First-principles data

SG4 run on GeInP (space group P3m1, trigonal), +0.75% biaxial strain in the (0001) plane finished: volume = 24.7 Å³/atom
DFT-r2SCAN run on Zr₃Co₂Cu₃ intermetallic (space group P6̄2m, hexagonal) finished: volume = 15.6 Å³/atom
PET-MAD-S 1.6 (machine-learned potential) run on Ga₅N₂PSb₂ (space group R3m, rhombohedral) finished: volume = 19.5 Å³/atom
SevenNet-0 (machine-learned potential) run on AlB₄NP₄ (space group R3m, rhombohedral), at 5 GPa (remark: doubtful: it relaxed to a cell whose proportions differ from the given one's by over 8%) finished: volume = 11.3 Å³/atom
r2SCAN+rVV10 run on HfZrTiPtS8 (space group P2/m) finished: volume = 20.8 Å³/atom
PET-OMat-S (machine-learned potential) run on D022 Al₃Ta finished: volume = 16.0 Å³/atom; vs experimental value: volume 15.75 Å³/atom (293 K, diffraction)
DFT-r2SCAN run on AgS₂Sb (space group I4₁/amd, tetragonal) finished: volume = 21.1 Å³/atom; vs experimental value: AgS2Sb (C2/c): volume 23.17 Å³/atom (diffraction)
GFN1-xTB (tight binding) run on W3S4Se2 (space group P3m1) (remark: doubtful: it relaxed to a cell whose proportions differ from the given one's by over 8%) finished: volume = 18.1 Å³/atom